Compound  Space group  System  Functional  Remark  Result  experimental value
TaW2S6  -  sheet  DFT-PBE  -  D(E) averaged from about 0.4 eV below to about 0.4 eV above E_F 0.348 states/eV per atom  -
(11-20)-oriented AlGaO3 surface  R-3, no. 148  7.4 Å thick  HSE06@PBE  -  calculated band gap 3.89 eV  AlGaO3 (alloy, R-3c): band gap = 6.45 eV (film, XPS energy-loss onset)
SnPbSrBa5O2  P4/mmm, no. 123  -  PBE+D3  -  heat of formation -1.44 eV/atom  -
beta-AlF3  -  -  DFT-PBE  -  calculated max. energy gap near E_F 7.398 eV; calculated energy gap between occupied and unoccupied states 7.398 eV  AlF3 (R-3c): band gap = 11.0 eV (approximate value)
rock-salt VO  -  Mo_V, substituted fraction x = 1/16  DFT-PBEsol  -  lattice parameter a 4.205 Å; average distance from the dopant site to its 6 nearest neighbors 2.168 Å; ΔV/V (per-atom volumes) 0.989 %  -
InAuCuLu  F-43m, no. 216  -  DFT-PBE  -  heat of formation -0.48 eV/atom  -
InGaSe2  Cm  sheet, 1 layer  PBE+D3(BJ)  -  average nearest-neighbor distance 2.532 Å; thickness between the outermost atoms 5.328 Å; lattice parameter a 3.897 Å; cell length b 6.786 Å  -
BiNaF4  R-3m, no. 166  -  HSE06@PBE  -  calculated max. energy gap near E_F 6.009 eV; calculated energy gap between occupied and unoccupied states 6.009 eV  -
Al3Ni2Co  P-3m1, no. 164  -  MACE-MPA-0 (machine-learned potential)  -  heat of formation -0.63 eV/atom  -
SiGe5As3P3  -  sheet  PBE0@PBE  -  conduction band minimum below the vacuum level 3.31 eV  -
(0001)-oriented hexagonal close-packed Ru surface  -  12.7 Å thick  WC  -  D(E) averaged from about 0.2 eV below to about 0.2 eV above E_F 0.962 states/eV per atom  -
Si2CGe  P63mc, no. 186  neutral Ge_Si (4-fold site), 32-atom supercell, elemental reference states  WC  doubtful: it includes the strain energy of another functional's geometry  formation energy 0.49 eV  -
(001)-oriented AuO2 surface  I41/amd, no. 141  9.5 Å thick  DFT-r2SCAN  doubtful: it includes the strain energy of another functional's geometry  γ_surf 1.54 J/m²  -
AlCoRhTi  P4mm, no. 99  -  DFT-PBE  -  D(E) averaged from about 0.2 eV below to about 0.2 eV above E_F 0.625 states/eV per atom; ⟨v_F⟩ 2.677 10⁵ m/s  -
Zr2N  P42/mnm, no. 136  C_N, substituted fraction x = 1/8  DFT-r2SCAN  -  D(E) averaged from about 0.4 eV below to about 0.4 eV above E_F 0.481 states/eV per atom  -
BiSb5Te9  Cm, no. 8  two-dimensional (2D) nanosheet, 2-layer  PBE+D3(BJ)  -  conduction band minimum below the vacuum level 4.31 eV  -